## calcium platinum silicide CaPtSi3 [I4mm, no. 107]
DFT (r2SCAN) results
average volume per atom: 17.6 A^3/atom

## strontium manganese oxide Sr5Mn5O13 [P4/m, no. 83]
r2SCAN+U results
computed minimum vertical gap between the valence and conduction bands: 1.05 eV

## ZrPd2Zn intermetallic [Pmma, no. 51]
DFT (r2SCAN) results
average volume per atom: 16.1 A^3/atom

## Y3Ni2BC4 [I4mm, no. 107], no spin
DFT (r2SCAN) results
heat of formation: -0.42 eV/atom

## BiTe [P-3m1]
DFT-PBE results
heat of formation: -0.20 eV/atom
expt.: formation enthalpy -34 kJ/mol (298 K, EMF of concentration cells)

## Sr2PO3F3 [Cc, no. 9]
DFT (r2SCAN) results
net spin moment: 0.00 μ_B/atom

## europium beryllium germanide EuBe2Ge2 [P4/nmm, no. 129]
DFT (r2SCAN) results
bulk modulus B_0: 80 GPa

## TcI2Cl2 [P2/c, no. 13]
r2SCAN+rVV10 results
computed minimum vertical gap between the valence and conduction bands: 1.09 eV